Calculated properties

Rh₃Ir in Pm3̄m, No. 221 by TPSS => formation energy -0.01 eV/atom
indium(III) antimonide in Cmcm, No. 63, (010)-plane biaxial strain: +1.2% by DFT-r2SCAN (remark: doubtful: the k-mesh, or the interpolation on it, may be too coarse; without LO-TO splitting) => highest optical phonon frequency at Γ 158 cm^-1; vs measured: unstrained InSb (zinc blende, F-43m): highest zone-centre phonon 180 cm⁻¹ (Raman spectroscopy)
HfCrAg in P4/nmm by mBEEF => N(E) within ~0.2 eV of E_F 0.568 states/eV per atom
Hf3VN4 in Pmm2 by PET-OMAD-S (machine-learned potential) => formation energy -1.68 eV/atom
CdI2-type hafnium(IV) selenide, strained +3% in shear between [11̄00] and [0001] by optB86b-vdW => elastic strain energy 0.791 meV/atom, shear stress 0.325 GPa
Cu₂MnSnTeSe₃ in Cm, No. 8 by DFT-PBEsol => formation energy -0.21 eV/atom
Cs₂SbO₃F in I4mm, No. 107 by TASK => calculated lowest direct bandgap 2.372 eV
CsCl₂ in I4/mmm, No. 139 by DFT-r2SCAN (remark: without LO-TO splitting) => highest optical phonon frequency at Γ 340 cm^-1
Al5P3As2 in C2 by GFN1-xTB (tight binding) => incompressibility 69 GPa
fluorite-type CoSi2 in Fm-3m, -2% uniaxial strain along [111] by GFN1-xTB (tight binding) => elastic strain energy 2.808 meV/atom, uniaxial stress (tension positive) -3.310 GPa
rutile-type iridium dioxide by rev-vdW-DF2 (remark: without LO-TO splitting) => highest optical phonon frequency at Γ 745 cm^-1; vs measured: highest zone-centre phonon 752 cm⁻¹ (rutile, A1g, highest of Raman-active modes only, Raman scattering)
BaZrAsPO₈ in Cm, No. 8 by vdW-DF3-opt1 (remark: doubtful) => hole effective mass (harmonic mean over directions) 4.088 mₑ